Simulation summary

Calculations on palmierite-type Ba3Nb2O8 with DFT-HSE06 yield a calculated band-gap energy of 6.15 eV.
Calculations on rhombohedral InGa3As2Sb2 (space group R3m) (using the InAl3As2Sb2 cell parameters) with LAK (remark: doubtful: so small a gap may close between the k-points) yield a calculated band-gap energy of 0.04 eV.
Calculations on tetragonal MgZn2Se3 (space group I-4m2) with RS-DDH (remark: doubtful: the result may have an error that comes from the set-up or the analysis) yield a calculated band-gap energy of 2.79 eV.
Calculations on wurtzite AlAs (space group P63mc) with DFT-HSE06 (remark: doubtful: the k-points may have missed a band edge, or a crossing of bands) yield a calculated band-gap energy of 2.44 eV. As measured, AlAs (F-43m) has a band gap of 2.2 eV (0 K).
With DFT-r2SCAN, we obtain for trigonal Cs2ZrCl6 (space group P-3m1) ([1-100] axis strained uniaxially by +1%) a calculated band-gap energy of 4.06 eV. Experimentally, Cs2ZrCl6 (Fm-3m) has an optical gap of 4.77 eV (nanostructure, UV-visible absorption onset).
Calculations on rhombohedral KGaSbH (space group R3m) with r²SCANh yield a calculated band-gap energy of 1.76 eV.
Calculations on tetragonal TaSi (space group I41/amd) (using the TaAl cell parameters) with DFT-r2SCAN yield a calculated band-gap energy of 0.00 eV.
Calculations on cubic Ca6Sn2NF (space group Fm-3m) with B3PW91 yield a calculated band-gap energy of 0.99 eV.
With DFT-HSE06, we obtain for rhombohedral LiCa2AgBr6 (space group R3) ([1-100] axis strained uniaxially by +3%) a calculated band-gap energy of 4.54 eV.
With DFT-PBEsol, we obtain for orthorhombic NbWO5 (space group Amm2) a calculated band-gap energy of 0.00 eV.
Calculations on BaCuPF (space group P4/nmm) with DFT-PBEsol yield a calculated band-gap energy of 0.00 eV.
Calculations on gamma-GaSe (space group R3m) ([1-100] axis strained uniaxially by +2%) with DFT-r2SCAN yield a calculated band-gap energy of 1.27 eV. Experimentally, unstrained GaSe (R3m) has a band gap of 2.01 eV (295 K, photoluminescence peak).
Calculations on beta-SnTe (ε = +3% along [110], all other strain components zero) with HISS+SOC yield a calculated band-gap energy of 0.00 eV. Experimentally, unstrained SnTe (Fm-3m) has a band gap of 0.18 eV.
With HISS, we obtain for Ca2Au (space group Cmce) (+1% uniaxial strain along [100]) a calculated band-gap energy of 0.00 eV.
With DFT-PBEsol, we obtain for rhombohedral Al2B3P4N (space group R3m) a calculated band-gap energy of 0.00 eV.
With DFT-PBEsol, we obtain for hexagonal HgGaSe (space group P-6m2) a calculated band-gap energy of 0.00 eV.
Calculations on kusachiite (Bi2CuO4) with DFT-HSE06 (remark: not the ground state) yield a calculated band-gap energy of 2.53 eV. In the lab, Bi2CuO4 (P4/ncc) shows a band gap of 1.48 eV.
Calculations on FeInF6 (space group R-3) with DFT-PBEsol (remark: not the ground state) yield a calculated band-gap energy of 1.39 eV.
Calculations on BiSBr (space group P21/m) (+1.6% biaxial strain in the (100) plane, other dimensions held) with rVV10 yield a calculated band-gap energy of 1.17 eV. Measurements on unstrained BiSBr (Pnma) find a band gap of 1.95 eV (experimental value quoted from Springer Materials).
With HISS+SOC, we obtain for monoclinic Ti2HgCl4 (space group C2/m) (under 1.5 GPa) a calculated band-gap energy of 0.46 eV.
With DD-RSH-CAM+SOC, we obtain for Pb4GeS4Se (space group R3m) (on the lattice of Pb4SnS4Se) a calculated band-gap energy of 0.60 eV.
Calculations on orthorhombic NbIrAgPt (space group Pmmm) with HSE03 yield a calculated band-gap energy of 0.00 eV.
With DFT-HSE06, we obtain for rhombohedral Na3MoO3F3 (space group R3) (biaxially strained by -4.5% in the (0001) plane, cell otherwise fixed) a calculated band-gap energy of 5.70 eV.
With DFT-HSE06, we obtain for monoclinic NaICl2 (space group C2/c) ((001) biaxial strain, ε = +1%) a calculated band-gap energy of 2.72 eV.